{"compound": "elemental fluorine (F)", "space_group": "P63/m", "method": "GW (G0W0 from PBEsol)", "calculated Eg^dir [eV]": 11.12}
{"compound": "YRu2GeSi", "space_group": "I4mm", "system": "+2% biaxial strain in the (001) plane", "method": "HSE06", "V/N [Å3/atom]": 17}
{"compound": "SbO2At", "space_group": "Cmcm", "system": "(001) in-plane biaxial strain of +2%", "method": "r²SCAN+D3(BJ)", "average DOS within approximately ±0.2 eV of the Fermi level [states/eV per atom]": 0.374, "strain energy [meV per atom]": 9.475, "mean in-plane normal stress in the tension-positive convention [GPa]": 3.459}
{"compound": "AuPd3In2", "space_group": "Amm2", "system": "constrained to the AuAg3In2 lattice", "method": "LDA", "average DOS within approximately ±0.2 eV of the Fermi level [states/eV per atom]": 0.465}
{"compound": "FeAuNi", "space_group": "I4mm", "method": "RPA@PBEsol", "remark": "doubtful: it includes the strain energy of another functional's geometry", "E_form [eV atom⁻¹]": 0.0}
{"compound": "wurtzite GaSb", "space_group": "P63mc", "method": "LDA", "remark": "doubtful: the gap is so narrow that the bands may be crossed or inverted", "calculated band-gap energy [eV]": 0.1, "measured": "GaSb (P63mc): band gap 0.84 eV (nanostructure, monochromated valence EELS onset)"}
{"compound": "τ-manganese aluminum", "space_group": "P4/mmm", "method": "HSE06", "remark": "doubtful", "V/N [Å3/atom]": 15}
{"compound": "GaAl3AsSb3", "space_group": "P3m1", "system": "+2.4% uniaxial strain along [0001]", "method": "r2SCAN", "a [Å]": 4.254, "lattice parameter c [Å]": 14.41, "calculated density [g/cm^3]": 4.343, "mean NN distance [Å]": 2.606, "smallest first-neighbour distance of aluminum [Å]": 2.509, "largest Al–ligand distance in the first coordination shell [Å]": 2.716}
{"compound": "SrNi2Si2", "space_group": "I4/mmm", "method": "PBEsol", "average DOS within approximately ±0.2 eV of the Fermi level [states/eV per atom]": 0.611, "Voigt–Reuss–Hill shear modulus [GPa]": 54.45, "E_VRH [GPa]": 136.0, "elastic stiffness constant C11 [GPa]": 196.8, "elastic stiffness constant C12 [GPa]": 44.20, "elastic stiffness constant C13 [GPa]": 61.21}
{"compound": "Sc2SSe2", "space_group": "Immm", "method": "r2SCAN", "V/N [Å3/atom]": 23}
{"compound": "Y2ScSi6", "space_group": "P6/mmm", "method": "r2SCAN", "V/N [Å3/atom]": 18}
{"compound": "ordered Mg0.5Zn0.5O", "space_group": "P4/nmm", "system": "under an applied pressure of 8 GPa", "method": "PBEsol", "calculated band-gap energy [eV]": 2.2, "measured": "Mg0.5Zn0.5O (alloy, P63mc): band gap 4.5 eV (film)"}
{"compound": "Ba3Lu4O9", "space_group": "R3", "system": "ε = +1.5% along [1-100], all other strain components zero", "method": "DD-r²SCANH", "calculated Eg^dir [eV]": 6.002, "measured": "unstrained Ba3Lu4O9 (R3): band gap 5.64 eV (powder, diffuse reflectance)"}
{"compound": "InAlO3", "space_group": "P21/m", "method": "LDA", "Debye temperature from elastic wave velocities [K]": 515.7}
{"compound": "BaPt3Ge2", "space_group": "P6/mmm", "method": "HSE06", "remark": "doubtful: it includes the strain energy of another functional's geometry", "E_form [eV atom⁻¹]": -0.7}
{"compound": "Ba2RuInO6", "space_group": "Fm-3m", "method": "SevenNet-0 (machine-learned potential)", "remark": "not the ground state", "V/N [Å3/atom]": 14, "measured": "Ba2RuInO6 (P-3m1): volume 14.34 Å³/atom (diffraction)"}